DFT results

| Compound | Symmetry | experiment | Functional | Remark | Result |
|---|---|---|---|---|---|
| L12 NbZn3 | Pm-3m, #221 | - | r2SCAN + spin-orbit coupling | not checked against measurements | e-ph coupling constant 0.189; transport lambda from the Eliashberg transport spectral function, 2∫α²_trF(ω)/ω dω 0.227; ω_ln (log-averaged phonon frequency) 18.5 meV |
| C40 TaSi2 | P6222, #180 | - | RPBE | not checked against measurements | e-ph coupling constant 0.396; λ_tr along the a axis 0.396; transport electron-phonon coupling constant λ_tr along c 0.351; ω_ln (log-averaged phonon frequency) 21.8 meV |
| half-Heusler MgCuSn | - | - | r2SCAN + spin-orbit coupling | not checked against measurements | e-ph coupling constant 0.278; transport lambda from the Eliashberg transport spectral function, 2∫α²_trF(ω)/ω dω 0.261; ω_ln (log-averaged phonon frequency) 15.6 meV |
| AlB2-type NbB2 | - | electron–phonon coupling constant = 0.36 (polycrystal, by McMillan's formula, McMillan formula from calorimetric Tc and Debye temperature) | GGA-PBEsol | not checked against measurements | e-ph coupling constant 0.691; λ_tr along the a axis 0.657; transport electron-phonon coupling constant λ_tr along c 0.694; ω_ln (log-averaged phonon frequency) 32.9 meV |
| LiPdIn2 | Fm-3m, #225 | - | r2SCAN + spin-orbit coupling | not checked against measurements | e-ph coupling constant 0.399; transport lambda from the Eliashberg transport spectral function, 2∫α²_trF(ω)/ω dω 0.421; ω_ln (log-averaged phonon frequency) 9.49 meV |
| Nb2SnC MAX phase | - | - | r2SCAN + spin-orbit coupling | not checked against measurements | e-ph coupling constant 0.469; λ_tr along the a axis 0.499; transport electron-phonon coupling constant λ_tr along c 0.528; ω_ln (log-averaged phonon frequency) 22.8 meV |
| fluorite-type PtAl2 | Fm-3m | - | r²SCAN | not checked against measurements | e-ph coupling constant 0.428; transport lambda from the Eliashberg transport spectral function, 2∫α²_trF(ω)/ω dω 0.413; ω_ln (log-averaged phonon frequency) 16.3 meV |
| L12 VIr3 | - | - | r2SCAN + spin-orbit coupling | not checked against measurements | e-ph coupling constant 0.295; transport lambda from the Eliashberg transport spectral function, 2∫α²_trF(ω)/ω dω 0.320; ω_ln (log-averaged phonon frequency) 18.8 meV |
| Ni2ZnGe | Fm-3m, #225 | - | GGA-PBEsol | not checked against measurements | e-ph coupling constant 0.650; transport lambda from the Eliashberg transport spectral function, 2∫α²_trF(ω)/ω dω 0.816; ω_ln (log-averaged phonon frequency) 9.51 meV |
| CsCl-type MgAg | - | - | r²SCAN | not checked against measurements | e-ph coupling constant 0.234; transport lambda from the Eliashberg transport spectral function, 2∫α²_trF(ω)/ω dω 0.246; ω_ln (log-averaged phonon frequency) 12.7 meV |
| Pt2Mo-type VNi2 | Immm | - | r²SCAN | not checked against measurements | e-ph coupling constant 0.394; λ_tr along the a axis 0.533; b-axis transport EPC constant 0.388; transport electron-phonon coupling constant λ_tr along c 0.439; ω_ln (log-averaged phonon frequency) 22.2 meV |
| phi-AgIn2 | - | - | r²SCAN | not checked against measurements | e-ph coupling constant 0.802; λ_tr along the a axis 0.734; transport electron-phonon coupling constant λ_tr along c 0.771; ω_ln (log-averaged phonon frequency) 6.91 meV |
| HfIr3 | Pm-3m, #221 | - | r²SCAN | not checked against measurements | e-ph coupling constant 0.354; transport lambda from the Eliashberg transport spectral function, 2∫α²_trF(ω)/ω dω 0.370; ω_ln (log-averaged phonon frequency) 16.3 meV |
| hcp Ru | - | electron–phonon coupling constant = 0.38 (by McMillan's formula, from Tc and Debye temperature with mu* = 0.13) | r²SCAN | not checked against measurements | e-ph coupling constant 0.477; λ_tr along the a axis 0.508; transport electron-phonon coupling constant λ_tr along c 0.480; ω_ln (log-averaged phonon frequency) 23.6 meV |
| L12 ScRh3 | - | - | r²SCAN | not checked against measurements | e-ph coupling constant 0.447; transport lambda from the Eliashberg transport spectral function, 2∫α²_trF(ω)/ω dω 0.497; ω_ln (log-averaged phonon frequency) 17.5 meV |
| ScRuSi | Pnma, #62 | - | r²SCAN | not checked against measurements | e-ph coupling constant 0.668; λ_tr along the a axis 0.677; b-axis transport EPC constant 0.698; transport electron-phonon coupling constant λ_tr along c 0.694; ω_ln (log-averaged phonon frequency) 19.1 meV |